Calculated properties

At the r²SCAN level, the (110) facet of Ca$_3$MgFe$_4$Sn$_{12}$ (P4$_2$/mmc, tetragonal) shows a work function of 3.91 eV. At the r²SCAN+rVV10 level, Cu$_2$MoTe$_5$ (P$\bar{1}$, triclinic) shows a density of 6.74 g/cm³, an energy above competing phases of 49 meV/atom, a cohesive energy of 3.45 eV/atom and a states at Fermi level of 0.26 per eV per atom. At the r²SCAN+U level, ZnCoMn$_2$O$_4$ (I$\bar{4}$2m, tetragonal) shows a bulk modulus of 132 GPa. According to r²SCAN, Li$_2$Cu$_2$O$_3$ (C2/c, monoclinic) has a volume of 9.9 Å³ per atom. At the r²SCAN+rVV10 level, Ir$_3$In$_3$B (P$\bar{6}$2m, hexagonal) shows a volume of 16.6 Å³ per atom. According to r²SCAN, wurtzite cuprous iodide has a bulk modulus of 43 GPa. Measurements on CuI (F-43m) find a bulk modulus of 36.6 GPa (powder, high-pressure neutron diffraction). At the r²SCAN level, CoNiIr3In2 (P63/mmc) shows a volume of 16.6 Å³ per atom. At the r²SCAN0 level, beryllium difluoride (P4$_2$/m, tetragonal) shows a calculated band gap of 11.69 eV. According to r²SCAN+DMFT at 600 K, paramagnetic, BaLaNb2O7 (Imma) (double counting: following, bands: r2scan, kelvin: 600) has a paramagnet's gap by DMFT of 0.0 eV, a paramagnet's largest lasting local moment along one axis by DMFT of 0.71 μB and a largest instantaneous local moment along one axis by DMFT of 1.47 μB. At the r²SCAN level, LiNbO3-type FeScO$_3$ (R3c, rhombohedral) shows a volume of 10.8 Å³ per atom. According to r²SCAN, CrMn4C2 (C2/c) has a volume of 10.4 Å³ per atom. At the r²SCAN+rVV10 level, PdCrSe3 (P21/c) shows a volume of 19.2 Å³ per atom. According to r²SCAN, La$_5$RuTl$_2$ (Pbam, orthorhombic) has a density of 7.82 g/cm³, an energy above competing phases of -5 meV/atom, a cohesive energy of 4.22 eV/atom and a states at Fermi level of 0.93 per eV per atom. At the r²SCAN level, Sr$_2$CuNiCoFeN$_4$ (P2$_1$/m, monoclinic) shows an energy of formation of -0.31 eV per atom. At the AMSET (on r²SCAN's bands) level, Mg5Sn3Ge2P10 (I-4) (light: 450, lifetime: 1, gap: HSE06, bands: semilocal) shows a mobility of electrons in the cell of 168.3 cm²/(V s) and a mobility of holes in the cell of 118.7 cm²/(V s). At the r²SCAN+rVV10 level, PdCu$_2$Bi (P1, triclinic) shows an energy of formation of -0.13 eV per atom.